{"compound": "ordered MgS0.6Te0.4", "space_group": "I-4m2", "method": "PBEsol", "V/N [A^3/atom]": 26}
{"compound": "GaAl2BAs4", "space_group": "R3m", "method": "r2SCAN", "m_e* [m_e]": 0.11}
{"compound": "HfNb5", "space_group": "Cmmm", "system": "fixed TaNb5 cell", "method": "HSE06", "remark": "without LO-TO splitting", "ω_max(Γ) [1/cm]": 200}
{"compound": "Hf2TiNbGe2", "space_group": "P-4m2", "method": "PBEsol", "softest optical mode frequency at q = 0 (negative if unstable) [1/cm]": 96.18, "basal-plane resistivity due to electron-phonon scattering at 300 K [μΩ·cm]": 24.25, "phonon-limited resistivity along the c axis at 300 K [μΩ·cm]": 34.51, "e-ph coupling constant": 0.321, "electron MFP at 300 K [nm]": 6.000}
{"compound": "Rb2PtBr6", "space_group": "Fm-3m", "system": "on the lattice of Rb2PtCl6", "method": "HSE06@PBE", "calculated bandgap [eV]": 1.7}
{"compound": "PtCu4", "space_group": "I4/m", "method": "PBEsol", "remark": "without LO-TO splitting", "ω_max(Γ) [1/cm]": 228}
{"compound": "CsRbThSrS4", "space_group": "P2/m", "method": "PBEsol", "remark": "without LO-TO splitting", "ω_max(Γ) [1/cm]": 285}
{"compound": "LuPtP", "space_group": "P-6m2", "method": "PET-OMAD-S (machine-learned potential)", "remark": "without LO-TO splitting", "ω_max(Γ) [1/cm]": 330}
{"compound": "CsF2", "space_group": "I4/mmm", "system": "under +3.6% shear between [110] and [001]", "method": "PBEsol", "softest optical mode frequency at q = 0 (negative if unstable) [1/cm]": 109.1}
{"compound": "Cs2Cd2BrCl5", "space_group": "Cm", "method": "r2SCAN", "ε_s": 8}
{"compound": "ordered Sn0.6Si0.3Ge0.1", "space_group": "R3m", "method": "LDA", "V/N [A^3/atom]": 27}
{"compound": "Sc3Zn2Cd", "space_group": "P4/mmm", "system": "fixed Sc3Zn2In cell", "method": "PBEsol", "room-temperature resistivity [μΩ·cm]": 35}
{"compound": "CaMg2AsBi", "space_group": "P3m1", "method": "PET-MAD-S 1.6 (machine-learned potential)", "remark": "without LO-TO splitting", "ω_max(Γ) [1/cm]": 260}
{"compound": "MgCdCu4O6", "space_group": "Pmm2", "method": "MACE-MPA-0 (machine-learned potential)", "V/N [A^3/atom]": 11}
{"compound": "LaGe2NbO8", "space_group": "I-4", "method": "r2SCAN", "formation enthalpy [eV/atom]": -2.5}
{"compound": "Au4Al", "space_group": "C2/m", "system": "fixed Zn4Al cell", "method": "HSE06", "average DOS within approximately ±0.2 eV of the Fermi level [states/eV per atom]": 0.226}
{"compound": "CdZn4O5", "space_group": "C2/m", "method": "MACE-MPA-0 (machine-learned potential)", "softest optical mode frequency at q = 0 (negative if unstable) [1/cm]": 81.16}
{"compound": "Li3GaP2O8", "space_group": "C2/m", "method": "HSE06", "calculated bandgap [eV]": 6.3}
{"compound": "CdZn2O3", "space_group": "P3m1", "method": "r2SCAN", "softest optical mode frequency at q = 0 (negative if unstable) [1/cm]": 46.86}
{"compound": "InGa4Al3As8", "space_group": "R3m", "method": "PET-OMat-S (machine-learned potential)", "formation enthalpy [eV/atom]": -0.4}
{"compound": "rock salt scandium(III) nitride", "system": "biaxial ε_∥ = +3%, (110) plane", "method": "r2SCAN", "softest optical mode frequency at q = 0 (negative if unstable) [1/cm]": 206.7}
{"compound": "2H-vanadium(IV) telluride", "space_group": "P63/mmc", "method": "LDA", "average DOS within approximately ±0.2 eV of the Fermi level [states/eV per atom]": 0.673, "spin polarization near the Fermi level [%]": -18.84, "maximum local spin moment [μ_B]": 0.729}
{"compound": "Sr6Pb2SO", "space_group": "Fm-3m", "method": "MACE-MPA-0+D3(BJ) (machine-learned potential)", "remark": "doubtful: the cell and its end members may not have kept one structure", "mixing energy relative to Sr3PbO and Sr3PbS in the Pm-3m structure [meV/atom]": 15.97}
{"compound": "V2Mo2SSe7", "space_group": "P3m1", "method": "rVV10", "magnetization M [μ_B/atom]": 0.2}
{"compound": "Y2PdRh", "space_group": "P4/mmm", "method": "PET-OMAD-S (machine-learned potential)", "remark": "without LO-TO splitting", "ω_max(Γ) [1/cm]": 195}
{"compound": "ZnAlSbTe", "space_group": "R3m", "method": "PBEsol", "elastic-constant Debye temperature T_D [K]": 251.2}
{"compound": "MgZr2Al", "space_group": "I4/mmm", "method": "PBEsol", "V/N [A^3/atom]": 20}
{"compound": "ZnLa3O", "space_group": "Pm-3m", "system": "fixed MgLa3O cell", "method": "HSE12s", "calculated bandgap [eV]": 0.0}
{"compound": "spinel MgV2O4", "space_group": "Fd-3m", "system": "biaxial ε_∥ = +2%, (001) plane", "method": "optB88-vdW", "remark": "not the ground state", "average DOS within approximately ±0.4 eV of the Fermi level [states/eV per atom]": 0.594, "spin polarization near the Fermi level [%]": 81.67, "maximum local spin moment [μ_B]": 1.770, "lab value": "MgV2O4 (Fd-3m): ordered moment 0.47 μB (for V, the component along c, at a low temperature, by neutron diffraction, on a single crystal)"}
{"compound": "Mg3MoO6", "space_group": "R3", "method": "PBEsol", "ε_s": 18}
{"compound": "W2CrSi2C5", "space_group": "P3m1", "method": "BLYP", "remark": "doubtful: it includes the strain energy of another functional's geometry", "formation enthalpy [eV/atom]": 0.2}
{"compound": "NbNi2Si2", "space_group": "I4/mmm", "method": "MACE-MPA-0 (machine-learned potential)", "V/N [A^3/atom]": 13}